wurtzite MgO in P63mc, +3% biaxial strain in the (11-20) plane by MACE-MPA-0 (machine-learned potential) → mean atomic volume 12.6 Å3/atom; vs experiment: unstrained MgO (Fm-3m): volume 9.34 Å³/atom (diffraction)
LaFeO3 in R-3c, spins alternating (0001) planes by DFT (PBEsol) → mean atomic volume 11.8 Å3/atom; vs experiment: LaFeO3 (Pnma): volume 12.10 Å³/atom (50 K, diffraction)
WSSe in P-3m1, -1.5% biaxial strain in the (0001) plane by PET-OMat-S+D3(BJ) (machine-learned potential) → mean atomic volume 18.4 Å3/atom
ordered WS0.5Se1.5 in Pmn21 by r2SCAN+rVV10 → mean atomic volume 20.1 Å3/atom
VZn3 in Pm-3m by WC → mean atomic volume 13.2 Å3/atom; vs experiment: volume 14.24 Å³/atom (diffraction)
Ga2AsCl in Pmn21, -1% biaxial strain in the (001) plane by PET-MAD-S 1.6 (machine-learned potential) → mean atomic volume 26.4 Å3/atom
copper in Fm-3m by DFT (PBEsol) → mean atomic volume 11.4 Å3/atom; vs experiment: volume 11.81 Å³/atom (diffraction)
antiperovskite InLa3N in Pm-3m, at 1 GPa by PBE+D3 → mean atomic volume 25.9 Å3/atom; vs experiment: InLa3N (Pm-3m) at ambient pressure: volume 26.96 Å³/atom (diffraction)